Task: estimate the PBEsol+D3 result for rhombohedral ZnSiN$_2$ (space group R3m, #160) (6 GPa).
Answer: volume 10 Å³ per atom

Task: estimate the PET-MAD-S 1.6 (machine-learned potential) result for rhombohedral ZrTi$_2$Ta$_2$N$_5$ (space group R3m, #160).
Answer: volume 11 Å³ per atom

Q: What does DFT (PBEsol) give for alpha-Si$_3$N$_4$ (space group P31c, #159)?
A: The volume is 11 Å³ per atom.
In the lab, it shows a volume of 10.49 Å³/atom (diffraction).

Task: estimate the DFT (PBEsol) result for galena (PbS).
Answer: volume 26 Å³ per atom
Measurements on it find a volume of 25.98 Å³/atom (200 K, diffraction).

Q: What does DFT (PBEsol) give for tetragonal ordered Sc$_{0.5}$Al$_{0.5}$N (space group P4/mmm, #123) (3 GPa)?
A: The volume is 10 Å³ per atom.

Task: estimate the r2SCAN meta-GGA result for tetragonal TiInP$_2$ (space group P4/mmm, #123).
Answer: volume 18 Å³ per atom

Task: estimate the DFT (PBEsol) result for Ta3Nb3Sn2 (space group Pmm2).
Answer: volume 18 Å³ per atom

Q: What does DFT (PBE) give for orthorhombic ordered InP$_{0.8}$As$_{0.2}$ (space group Imm2, #44)?
A: The volume is 27 Å³ per atom.

Q: What does PET-MAD-S 1.6 (machine-learned potential) give for AlF3 (space group Pm-3m) (-1% biaxial strain in the (001) plane)?
A: The volume is 11 Å³ per atom.
Experiment gives unstrained AlF3 (R-3c) a volume of 10.90 Å³/atom (diffraction).

Q: What does r2SCAN meta-GGA give for orthorhombic SnGe$_2$SiO$_8$ (space group Imm2, #44)?
A: The volume is 10 Å³ per atom.

Q: What does r2SCAN meta-GGA give for Sn2SbTaO6 (space group P4/mmm) (at 8 GPa)?
A: The volume is 13 Å³ per atom.

Task: estimate the DFT-LDA result for monoclinic Y$_2$ScInN$_4$ (space group P2/m, #10) (biaxial ε$_∥$ = -1.6%, (001) plane).
Answer: volume 13 Å³ per atom

Task: estimate the MACE-MPA-0+D3(BJ) (machine-learned potential) result for 2H-WSe$_2$ (space group P6$_3$/mmc, #194).
Answer: volume 21 Å³ per atom
In experiments on it, the volume is 20.26 Å³/atom (diffraction).

Task: estimate the r2SCAN meta-GGA result for HfTi2IrSi4 (space group Pm).
Answer: volume 15 Å³ per atom

Task: estimate the DFT (PBE) result for orthorhombic Pb$_2$LaNbO$_6$ (space group Pmm2, #25).
Answer: volume 18 Å³ per atom

Q: What does DFT-LDA give for cubic Zr$_3$Mg (space group Pm$\bar{3}$n, #223)?
A: The volume is 21 Å³ per atom.

Task: estimate the DFT (PBE) result for tetragonal TlSe (space group I4/mcm, #140).
Answer: volume 30 Å³ per atom
In experiments on TlSe (I4/mcm), the volume is 28.02 Å³/atom (diffraction).

Q: What does DFT (PBE) give for La2FeAlO6 (space group P4/mmm) (at 1.5 GPa)?
A: The volume is 11 Å³ per atom.

Q: What does PET-MAD-S 1.6 (machine-learned potential) give for orthorhombic HfNb$_3$N$_4$ (space group Pmm2, #25) (biaxial ε$_∥$ = +1.5%, (010) plane)?
A: The volume is 11 Å³ per atom.

Q: What does MACE-MPA-0 (machine-learned potential) give for full-Heusler TiCo$_2$Sn (1.5 GPa)?
A: The volume is 14 Å³ per atom.
Experimentally, TiCo2Sn (Fm-3m) at ambient pressure has a volume of 13.96 Å³/atom (diffraction).

Task: estimate the PBE+D3(BJ) result for trigonal Hf$_2$ZrSSe$_5$ (space group P3m1, #156).
Answer: volume 24 Å³ per atom

Q: What does rigid-ion Morse (force field) give for monoclinic BaCaSn$_2$O$_6$ (space group Pm, #6) (remark: doubtful)?
A: The volume is 14 Å³ per atom.

Task: estimate the DFT (PBEsol) result for beta-CoAl (12 GPa).
Answer: volume 11 Å³ per atom

Task: estimate the PET-OMat-S (machine-learned potential) result for bcc Fe (space group Im-3m) (-1.2% uniaxial strain along [001]).
Answer: volume 11 Å³ per atom
In the lab, unstrained Fe (Im-3m) shows a volume of 11.77 Å³/atom (300 K, diffraction).

Q: What does DFT (PBEsol) give for ZrTiSi4 (space group F222)?
A: The volume is 15 Å³ per atom.

Q: What does DFT (PBE) give for tetragonal ordered Ge$_{0.5}$Sn$_{0.5}$O$_2$ (space group P$\bar{4}$m2, #115)?
A: The volume is 11 Å³ per atom.

Q: What does rSCAN give for rock-salt BiSe?
A: The volume is 29 Å³ per atom.
In the lab, BiSe (Fm-3m) shows a volume of 26.87 Å³/atom (diffraction).

Task: estimate the DFT (PBE) result for rhombohedral Sc$_4$YN$_5$ (space group R$\bar{3}$m, #166).
Answer: volume 12 Å³ per atom

Task: estimate the DFT (PBEsol) result for monoclinic ZrNb$_3$Si$_4$ (space group Pm, #6).
Answer: volume 16 Å³ per atom

Task: estimate the PET-MAD-S 1.6 (machine-learned potential) result for K4Cl3Br (space group R-3m) (+2% biaxial strain in the (0001) plane).
Answer: volume 33 Å³ per atom

Task: estimate the PET-OMat-S (machine-learned potential) result for orthorhombic BiSbSe$_4$ (space group Cmcm, #63).
Answer: volume 37 Å³ per atom

Q: What does DFT (PBE) give for tetragonal Hf$_3$SnO$_8$ (space group P4/mmm, #123)?
A: The volume is 11 Å³ per atom.